Computed values

According to hybrid DFT (HSE06), monoclinic AlGaZnS2O2 in #5 (biaxially strained by +1% in the (001) plane) has a lowest zone-center optical phonon frequency (negative if imaginary) of 107.2 1/cm.
At the DFT-PBEsol level, CSi5 in I-4m2 shows a ΔHf of 0.23 eV per atom.
At the DFT (r2SCAN) level, ilmenite-type SnCaO3 (biaxially strained by -1% in the (0001) plane) shows a strain perpendicular to the (0001) plane of 0.899 %.
At the MACE-MPA-0 (machine-learned potential) level, hexagonal Al6AuSi2 in #189 shows a Hill shear modulus of 17.24 GPa, an isotropic Young's modulus in the Voigt–Reuss–Hill (VRH) scheme of 48.63 GPa, a stiffness matrix element C11 of 120.6 GPa, a stiffness matrix element C12 of 83.56 GPa, a stiffness matrix element C13 of 73.39 GPa and a stiffness matrix element C33 of 114.9 GPa.
At the hybrid DFT (HSE06) level, tetragonal FeSi2 in #123 (remark: without LO-TO splitting) shows a highest-frequency Γ mode without LO–TO splitting of 580 1/cm.
According to AM05, trigonal AlIn3As4 in #156 has a volume per atom of 27.2 Å^3/atom.
At the rVV10 level, 4H-SnS2 ([1-100], [11-20] shear strain component = +2.25%) shows a strain-induced change in total energy of 1.538 meV atom⁻¹ and a σ_shear of 0.926 GPa.
According to r²SCAN+D3(BJ)-ATM, Ca3CdO4 in Pmmm (-1.5% biaxial strain in the (001) plane, other dimensions held) has a strain-induced change in total energy of 5.965 meV atom⁻¹ and an average in-plane stress (tensile positive) of -4.913 GPa.
At the DFT (r2SCAN) level, 4H-SiC in P63mc (-3.6% biaxial strain in the (0001) plane) shows a strain perpendicular to the (0001) plane of 0.670 %.
According to LAK, orthorhombic CdLiCsTeSe in #20 (remark: doubtful: the cell isn't fully relaxed) has an energy of mixing ΔE_mix (reference states: CsLiCdTe2 and CsLiCdSe2, both in space group I-4m2) of 9.781 meV atom⁻¹.
At the MACE-MPA-0+D3(BJ) (machine-learned potential) level, LuGaAl2S6 in R3m (remark: without LO-TO splitting) shows a highest-frequency Γ mode without LO–TO splitting of 521 1/cm.
At the DFT-PBEsol level, triclinic W10MoNb in #2 shows a computed band gap Eg of 0.00 eV.
According to DFT-PBEsol, rhombohedral BiOsBa2O6 in #148 (+1.5% strain applied along the [1-100] axis) (remark: not the ground state) has a total magnetic moment per atom of 0.30 μ_B/atom.
According to DFT-PBEsol, β-Zn2BaAs2 has a volume per atom of 22.1 Å^3/atom. Experiment gives Zn2BaAs2 (Pnma) a volume of 23.19 Å³/atom (diffraction).
According to DFT-PBEsol, orthorhombic SnMgPbSe3 in #44 has a lowest zone-center optical phonon frequency (negative if imaginary) of 12.28 1/cm.
At the DFT (r2SCAN) level, triclinic SnAlNaTeSe3 in #1 (under an applied pressure of 2 GPa) shows a lowest zone-center optical phonon frequency (negative if imaginary) of 47.47 1/cm, an average ε∞ of 5.846 and a long-wavelength index of refraction (isotropic average) of 2.418.